Computed values

* MgSc2Al (space group Fm-3m): PW91 N(E) within ~0.2 eV of EF 0.685 states/eV per atom, average band velocity magnitude at EF 3.100 10⁵ m/s
* ordered Ba0.5Sr0.5ZrO3 (space group Amm2), -0.5% biaxial strain in the (001) plane: SevenNet-0 (machine-learned potential) average volume per atom 15.0 Å³/atom
* Pt2CuAl (space group P4/mmm), -0.5% biaxial strain in the (100) plane: EAM (force field) average volume per atom 13.9 Å³/atom
* spinel iron chromium sulfide: DFT-r2SCAN N(E) within ~0.4 eV of EF 0.375 states/eV per atom, spin polarization near the Fermi level 99.29 %, largest local spin magnetic moment μ_spin 3.258 μB; vs measured: ordered moment 3.69 μB (for Fe, 4 K, neutron powder diffraction)
* SnSSe, 2D sheet: DFT-HSE06 ionization potential (IP) 6.74 eV
* WNbO4 (space group Cmmm), -1.5% uniaxial strain along [010]: DFT-PBEsol longest O bond length in the first coordination shell 2.065 Å, average strain perpendicular to the loading direction 0.318 %
* CoAl (cobalt aluminide) (space group P63/mmc), spins alternating (0001) planes: DFT-PBEsol crystal density 5.945 g/cm^3, avg. NN distance rNN 2.469 Å; vs measured: CoAl (B2, Pm-3m): density 6.14 g/cm³ (from lattice parameters)
* HfZrTiSe6, 2D sheet, -0.75% biaxial strain in its plane: DFT-HSE06 (remark: doubtful: the step to a band edge, which was taken from another method's bands, may not hold here) CBM depth below vacuum 5.01 eV
* Ga6AlN7 (space group C2/m), -0.5% biaxial strain in the (100) plane: DFT-PBE E(ε) − E(0) 0.562 meV per atom, average in-plane normal stress (+ tensile, − compressive) -1.915 GPa
* parascandolaite (potassium magnesium fluoride): WC average volume per atom 12.7 Å³/atom; vs measured: volume 12.70 Å³/atom (diffraction)
* In4Sb2STe8 (space group C2/m): rVV10 average volume per atom 32.2 Å³/atom
* wurtzite Si0.5Ge0.5 (space group P63mc), -1.5% uniaxial strain along [1-100]: PW91 frequency of the lowest Γ-point optical mode (negative values denote imaginary frequencies) 70.12 cm^-1
* Li2GeWO6 (space group R-3), +3.6% biaxial strain in the (10-10) plane, other dimensions held: DFT-r2SCAN theoretical smallest valence-to-conduction band gap at the same k-point 3.034 eV
* CaMn3Si7 (space group R-3c): DFT-PBE total magnetic moment per atom 0.57 μB per atom
* NbW3Ge2Si6 (space group Cm): DFT-r2SCAN N(E) within ~0.4 eV of EF 0.229 states/eV per atom
* PtPdSnSi (space group Pmc21): RPBE N(E) within ~0.2 eV of EF 0.286 states/eV per atom
* ordered In0.5Ga0.5P0.5As0.5 (space group C2), I212121 order: MACE-MPA-0 (machine-learned potential) average volume per atom 25.1 Å³/atom
* Ca2HfNbO6 (space group P4/mmm): MACE-MPA-0 (machine-learned potential) formation energy from the elements -3.09 eV per atom
* NiAs-type titanium monosulfide: DFT-PBEsol a-axis length 3.207 Å, unit-cell edge length c 6.407 Å, crystal density 4.653 g/cm^3, avg. NN distance rNN 2.448 Å; vs measured: a = 3.31 Å (NiAs type), density 4.46 g/cm³
* NiAsSe (space group P213): DFT (LDA) theoretical energy gap 0.00 eV
* TaRuN2 (space group P-6m2): TPSS N(E) within ~0.2 eV of EF 0.959 states/eV per atom, average band velocity magnitude at EF 2.501 10⁵ m/s
* MnS (manganese sulfide) (space group R-3m), -1.5% biaxial strain in the (10-10) plane: CHGNet 0.3.0 (machine-learned potential) E(ε) − E(0) 2.677 meV per atom, average in-plane normal stress (+ tensile, − compressive) -1.276 GPa
* MnFePd3Ni3 (space group P-4m2), +0.5% uniaxial strain along [110]: DFT (LDA) N(E) within ~0.2 eV of EF 0.783 states/eV per atom, spin polarization near the Fermi level -44.55 %, largest local spin magnetic moment μ_spin 3.429 μB
* PtPdSi4 (space group R-3m): RPBE N(E) within ~0.2 eV of EF 0.457 states/eV per atom
* Ruddlesden-Popper BaLa2Fe2O7: PBE+U total magnetic moment per atom 0.00 μB per atom
* α-cristobalite silica, at 6 GPa: DFT-PBEsol frequency of the lowest Γ-point optical mode (negative values denote imaginary frequencies) 89.78 cm^-1
* YTlGe (space group Cmcm): MACE-MPA-0 (machine-learned potential) G_VRH 17.71 GPa, VRH-averaged elastic modulus E 48.07 GPa, polycrystalline Poisson's ratio ν (Hill average) 0.357, longitudinal sound speed in the polycrystalline material 3.119 km/s, vt (polycrystal) 1.472 km/s, θD^el 169.2 K
* PtSi (space group P213): SevenNet-l3i5 (machine-learned potential) frequency of the lowest Γ-point optical mode (negative values denote imaginary frequencies) 40.95 cm^-1
* Ca2TiSnO6 (space group P4/mmm): SevenNet-0 (machine-learned potential) (remark: without LO-TO splitting) ω_max(Γ) 825 cm^-1
* ZrSi3Ge4 (space group P3m1): SevenNet-0 (machine-learned potential) formation energy from the elements 0.08 eV per atom
* GaAl2P3 (space group P3m1): DFT-PBE average volume per atom 20.9 Å³/atom
* ordered In0.5Al0.5P0.5Sb0.5 (space group Pmm2): PBE+D3(BJ) theoretical smallest valence-to-conduction band gap at the same k-point 0.182 eV